Simulation summary

Experiment gives unstrained MgSiO3 (enstatite, Pbca) a band gap of 8.8 eV (300 K, normal-incidence specular reflectance).
Task: estimate the HSE06 result for magnesium metasilicate (No. 14) (+1% equibiaxial strain in (100)).
Answer: theoretical smallest valence-to-conduction band gap at the same k-point 6.697 eV, hole effective mass m_h* harmonically averaged over directions 5.935 m₀, E_strain 1.014 meV per atom and average in-plane stress (tensile positive) 1.533 GPa

Task: estimate the HSE06 result for Hf4InC2Sb (P-6m2) (at 7.5 GPa) (remark: doubtful: the average over energy may be far from the value at the Fermi level itself, and can even change the other way).
Answer: near-Fermi-level density of states (DOS, window half-width ≈ 0.2 eV) 0.245 states/eV per atom

Experimentally, NaNbO3 (orthorhombic, Pbcm) has a formation enthalpy of -1287 kJ/mol (298 K).
Q: What does SevenNet-l3i5 (machine-learned potential) give for sodium niobate (No. 99)?
A: The formation energy is -2.40 eV atom⁻¹.

Q: What does HSE06+D3 give for C20H8S2 (No. 14) (remark: doubtful)?
A: The electron effective mass is 8.30 m₀.

Task: estimate the LDA result for Cu2TlAlSe4 (No. 40) (remark: doubtful: it includes the strain energy of another functional's geometry).
Answer: formation energy -0.32 eV atom⁻¹

Measurements on C5H9NO3S (P1) at ambient pressure find a highest zone-centre phonon of 3390 cm⁻¹ (FTIR).
Q: What does r2SCAN+D3(BJ) give for C5H9NO3S (P1) (at 1.5 GPa) (remark: without LO-TO splitting)?
A: The highest Γ-point phonon frequency is 3474 cm-1.

Task: estimate the mBJ result for BaSrLaBiO6 (No. 8).
Answer: theoretical smallest valence-to-conduction band gap at the same k-point 3.262 eV

Task: estimate the PBEsol result for Co2VSi2 (I4/mmm).
Answer: atomic volume 12.0 Å3/atom

Q: What does PBEsol give for Mn4GaC2As (No. 187)?
A: The atomic volume is 10.7 Å3/atom.

Q: What does HSE06 give for Pb2SeS (P4/mmm)?
A: The formation energy is -0.58 eV atom⁻¹.

Task: estimate the TASK result for C4H12Br4FeP (No. 216) (+2% equibiaxial strain in (001)).
Answer: maximum site-projected spin moment 3.994 μ_B

Task: estimate the r2SCAN result for MnFeHfSi2 (I-4m2) (remark: doubtful).
Answer: elastic constant C44 100.8 GPa, orbital magnetic moment of the most magnetic element 0.023 μ_B, Voigt-Reuss-Hill Poisson ratio ν_VRH 0.283, aggregate compressional wave velocity V_P 5.569 km/s, aggregate shear-wave velocity V_S 3.065 km/s and Θ_D (elastic) 420.7 K

Q: What does LDA give for HfVTi3S10 (No. 156)?
A: The net magnetic moment μ is 0.07 Bohr magnetons per atom.

Task: estimate the PBEsol+D3 result for Sr2HgGe (No. 123) (P4/mmm atomic arrangement with 67% mixed pairs).
Answer: theoretical band gap E_g 0.00 eV

Task: estimate the PET-OMat-S (machine-learned potential) result for Pt3Cu4 (R3m).
Answer: lowest ω_opt(Γ) (< 0 if imaginary) 34.04 cm-1

Q: What does PBEsol give for CaAgGa3 (No. 107)?
A: The mass per unit volume is 6.033 g/cm^3, the mean nearest-neighbour distance is 2.685 Å, the cell parameter a is 4.152 Å, the unit cell dimension c is 11.40 Å and the average distance from the Ca site to its 16 nearest neighbors is 3.360 Å.

Q: What does PBEsol give for SrCoF4 (Cmcm)?
A: The atomic volume is 13.9 Å3/atom.

Task: estimate the PBEsol result for SnCu3O4 (No. 42).
Answer: cell parameter a 6.561 Å, cell length b 6.564 Å, unit cell dimension c 9.311 Å, mass per unit volume 6.184 g/cm^3 and mean nearest-neighbour distance 2.011 Å

Q: What does WC give for VPt8 (No. 139) (remark: doubtful: it includes the strain energy of another functional's geometry)?
A: The formation energy is -0.28 eV atom⁻¹.

Task: estimate the PET-OMat-S (machine-learned potential) result for MgCd4S3Te2 (R3m) (remark: without LO-TO splitting).
Answer: highest Γ-point phonon frequency 288 cm-1

Q: What does PET-OMat-S (machine-learned potential) give for MgS (R3m)?
A: The Hill shear modulus is 19.02 GPa, the E_VRH is 51.18 GPa, the elastic constant C11 is 82.80 GPa, the elastic constant C12 is 45.30 GPa, the elastic constant C13 is 39.37 GPa and the elastic constant C33 is 83.85 GPa.

Task: estimate the HSE06 result for BaPbTi2O6 (No. 25).
Answer: mass per unit volume 7.001 g/cm^3, mean nearest-neighbour distance 2.008 Å, cell parameter a 3.913 Å, cell length b 5.663 Å, unit cell dimension c 5.740 Å and average distance from the Pb site to its 12 nearest neighbors 2.840 Å

Task: estimate the HSE06 result for Sr2TeSeV4O16 (No. 12) (at p = 3 GPa).
Answer: theoretical smallest valence-to-conduction band gap at the same k-point 2.320 eV

Q: What does PBEsol give for ScPt2Hg (P4/mmm)?
A: The atomic volume is 17.0 Å3/atom.